DFT results

[r2SCAN] BaMgGeO4 (I-4): cell volume per atom = 16 Å³ per atom
[r2SCAN] SrSiO3 (I-4): cell volume per atom = 15 Å³ per atom [measured: SrSiO3 (C2/c): volume 14.92 Å³/atom (293 K, diffraction)]
[r2SCAN] Mn2NiTe (Cmme): cell volume per atom = 20 Å³ per atom
[r2SCAN] BaCaSiO4 (P3m1): cell volume per atom = 15 Å³ per atom [measured: BaCaSiO4 (P63mc): volume 13.17 Å³/atom (diffraction)]